{"formula": "rhombohedral Ge3Si", "sg": "#160", "case": "strained +3.6% in shear between [0001] and [11-20]", "xc": "GGA-PBEsol", "remark": "without LO-TO splitting", "top optical phonon [cm-1]": 398}
{"formula": "monoclinic PbInAg7Au", "sg": "#6", "xc": "MACE-MPA-0 (machine-learned potential)", "remark": "without LO-TO splitting", "top optical phonon [cm-1]": 146}
{"formula": "orthorhombic Sn2GePb", "sg": "#25", "xc": "PET-MAD-S 1.6 (machine-learned potential)", "remark": "without LO-TO splitting", "top optical phonon [cm-1]": 208}
{"formula": "monoclinic Al3Ti5N8", "sg": "#12", "xc": "PET-OMat-S (machine-learned potential)", "remark": "without LO-TO splitting", "top optical phonon [cm-1]": 676}
{"formula": "CuAu-ordered GaInSb2", "case": "uniaxial [100] strain of +1.6%, laterally clamped", "xc": "PET-OMat-S (machine-learned potential)", "remark": "without LO-TO splitting", "top optical phonon [cm-1]": 187}
{"formula": "tetragonal TiPbO3", "case": "+0.8% (001) biaxial strain", "lab value": "unstrained TiPbO3 (tetragonal, P4mm): highest zone-centre phonon = 794 cm⁻¹ (single crystal, A1(LO3) mode, Raman)", "xc": "GGA-PBEsol", "remark": "without LO-TO splitting", "top optical phonon [cm-1]": 631}
{"formula": "trigonal Te", "sg": "P3221", "case": "-1.5% biaxial strain in the (0001) plane", "lab value": "unstrained Te (trigonal, P3121): highest zone-centre phonon = 140 cm⁻¹ (300 K, Raman scattering)", "xc": "vdW-DF2", "remark": "doubtful: it relaxed to a cell whose proportions differ from the given one's by over 8%; without LO-TO splitting", "top optical phonon [cm-1]": 123}
{"formula": "monoclinic AlGa5As6", "sg": "#8", "xc": "MACE-MPA-0+D3(BJ) (machine-learned potential)", "remark": "without LO-TO splitting", "top optical phonon [cm-1]": 343}
{"formula": "Al2NP", "sg": "P3m1", "xc": "GGA-PBEsol", "remark": "without LO-TO splitting", "top optical phonon [cm-1]": 645}
{"formula": "tetragonal AlRuLa2O6", "sg": "#123", "xc": "CHGNet 0.3.0 (machine-learned potential)", "remark": "without LO-TO splitting", "top optical phonon [cm-1]": 729}
{"formula": "orthorhombic Ta2SiGe", "sg": "#25", "case": "uniaxial [010] strain of +1.5%, laterally clamped", "xc": "r²SCAN", "remark": "without LO-TO splitting", "top optical phonon [cm-1]": 354}
{"formula": "rock salt TiN", "case": "+0.75% (110) biaxial strain", "xc": "GFN1-xTB (tight binding)", "remark": "without LO-TO splitting", "top optical phonon [cm-1]": 281}